Q: What does DFT-PBE give for tetragonal MnPtNi6 [P4/mmm]?
A: The electronic density of states near the Fermi level (within about 0.4 eV) is 1.355 states/eV per atom, the spin polarization near E_F is -32.66 % and the largest on-site spin moment is 3.324 Bohr magnetons.

Task: estimate the DFT-PBEsol result for monoclinic Dy2TaNbO8 [P2] (remark: doubtful: the cells may be in different spin or electronic states, so their differences needn't come from the stated change).
Answer: enthalpy of mixing ΔH_mix from the P2/c end members DyTaO4 and DyNbO4 1.475 meV atom⁻¹

Task: estimate the DFT-PBEsol result for the (010) surface of TaNbP2 [Cm] (8.3 Å film).
Answer: calculated VBM–CBM gap 0.0 eV

Q: What does AM05 give for arsenic replacing sulfur (next to 2 Cd and 2 Hg) in orthorhombic CdHg4S5 [Imm2] (10% As)?
A: The calculated ε(lowest unoccupied) − ε(highest occupied) is 0.000 eV.

Task: estimate the AM05 result for rhombohedral MoAl5 [R-3c].
Answer: electronic density of states near the Fermi level (within about 0.4 eV) 0.253 states/eV per atom

Q: What does HSE06@PBE give for a (1 0 0) slab of orthorhombic HInO2 [Pmn21] (9.9 Å film)?
A: The E_vac − E_CBM is 4.5 eV.

Task: estimate the revPBE result for zinc-blende BP.
Answer: calculated widest band gap in the vicinity of the Fermi level 1.393 eV and calculated ε(lowest unoccupied) − ε(highest occupied) 1.393 eV
Experimentally, it has a band gap of 2.1 eV (indirect).

Task: estimate the AM05+SOC result for monoclinic Ti3Nb2Ru5 [P2/m] (remark: doubtful: it includes the strain energy of another functional's geometry).
Answer: heat of formation -0.5 eV atom⁻¹

Task: estimate the DFT (LDA) result for YOI [P4/nmm] (remark: doubtful: it includes the strain energy of another functional's geometry).
Answer: heat of formation -3.2 eV atom⁻¹

Task: estimate the r2SCANh result for Ag substituting for Si in TiSiO4 [Cmmm] (1 in 4).
Answer: calculated widest band gap in the vicinity of the Fermi level 1.097 eV and calculated ε(lowest unoccupied) − ε(highest occupied) 0.000 eV

Task: estimate the WC result for a (0 1 0) slab of monoclinic Cd2Hg3ZnTe6 [Cm] (6.7 Å film).
Answer: calculated minimum vertical band gap 1.798 eV

Q: What does DFT-PBE give for rock-salt LuSe [Fm-3m]?
A: The lattice constant a is 5.638 angstrom, the density is 9.414 g/cm^3, the mean distance to the closest neighbouring atom is 2.819 angstrom and the average distance from Se to its 6 nearest neighbors is 2.819 angstrom.
Experiment gives it a = 5.576 Å (diffraction).

Q: What does DFT-PBE give for the (100) surface of ZrO2 [Pca21] (10.6 Å film) (remark: doubtful: the cells may differ in a second way, such as a distortion that only some of them made, so their differences needn't come from the stated change)?
A: The E_vac − E_CBM is 3.3 eV.
Experimentally, ZrO2 (phase not stated) has an electron affinity of 2.5 eV.

Task: estimate the GFN1-xTB (tight binding) result for CuAu-type InGaP2.
Answer: enthalpy of mixing ΔH_mix from the F-43m end members InP and GaP -126.9 meV atom⁻¹

Task: estimate the r2SCAN+SOC result for the (100) surface of W3GeSi5 [Fmm2] (6.8 Å film).
Answer: workfunction 4.3 eV

Task: estimate the DFT-PBEsol result for a (11-20) slab of WC-type NbN (5.9 Å film).
Answer: E_surf 3.2 J m⁻²

Task: estimate the DFT-PBEsol result for monoclinic BaMoAs2O8 [C2/m].
Answer: largest on-site spin moment 1.545 Bohr magnetons

Q: What does DFT-PBEsol give for a slab cut parallel to the (001) plane of BaPtSi (about 10 Å thick (on the ordered crystal's own axes), with Ga for the outermost Pt)?
A: The mean distance to the closest neighbouring atom is 2.631 angstrom, the thickness between the outermost atoms is 8.689 angstrom and the nearest-neighbour separation between a substitutional atom and the host film is 2.360 angstrom.

Task: estimate the DFT (LDA) result for a (11-20) slab of trigonal GeSi3C3Sn [P3m1] (6.7 Å film).
Answer: mean distance to the closest neighbouring atom 1.918 angstrom, film thickness (nucleus to nucleus) 6.896 angstrom and minimum distance between any two atoms 1.753 angstrom

Q: What does DFT-PBEsol give for RuCuAl4 [P4/mmm]?
A: The V/N is 16 Å³ per atom.

Q: What does DFT-PBEsol give for sulfur replacing arsenic (next to 3 Ga and 1 In) in monoclinic InGa2Al2As5 [Cm] (1 in 15)?
A: The substitutional energy is 0.3 eV.

Task: estimate the DFT (LDA) result for hexagonal TiN [P63/mmc].
Answer: electronic density of states near the Fermi level (within about 0.4 eV) 0.368 states/eV per atom

Q: What does DFT-PBE give for cubic Zn4Te3Se [P-43m]?
A: The heat of formation is -0.5 eV atom⁻¹.

Task: estimate the RPBE result for the (110) surface of B2 PdAl [Pm-3m] (8.7 Å film).
Answer: calculated VBM–CBM gap 0.0 eV

Task: estimate the revPBE result for Br substituting for S in Pt3Bi2S2 [I213] (1 in 8).
Answer: electronic density of states near the Fermi level (within about 0.4 eV) 0.262 states/eV per atom

Task: estimate the DFT-PBEsol result for a (1 1 0) slab of tetragonal CoNiIn2 [P4/mmm] (6.6 Å film).
Answer: electronic density of states near the Fermi level (within about 0.2 eV) 0.779 states/eV per atom, spin polarization near E_F -19.43 % and largest on-site spin moment 0.625 Bohr magnetons

Task: estimate the RPBE result for cubic FeCo2O4 [Fd-3m].
Answer: net magnetization 0.6 Bohr magnetons per atom
Experiment gives FeCo2O4 (Fd-3m) a saturation moment per atom of 0.143 μB (spinel).

Task: estimate the SevenNet-l3i5 (machine-learned potential) result for a neutral Se-on-Ga antisite (site 3 of 3) in a sheet of AlGa5Se6 (36-atom cell, from the pure elements).
Answer: defect formation energy 2.3 eV

Q: What does DFT-PBEsol give for NaH [Fm-3m]?
A: The V/N is 14 Å³ per atom.
When it is measured, the volume is 14.53 Å³/atom (diffraction).

Q: What does DFT-PBE give for the (100) surface of NbWO4 [Cmmm] (3.5 Å film)?
A: The workfunction is 6.0 eV.

Q: What does DFT-PBE give for the (10-10) surface of w-BN [P63mc] (6.6 Å film)?
A: The E_vac − E_CBM is 1.3 eV.
In experiments on BN (cubic, F-43m), the electron affinity is -0.3 eV.

Task: estimate the DFT-r2SCAN result for a two-dimensional (2D) nanosheet of Sb8Te7S5 (remark: doubtful: it includes the strain energy of another functional's geometry).
Answer: mixing energy relative to isostructural Sb2Te3 and Sb2S3 sheets 32.33 meV atom⁻¹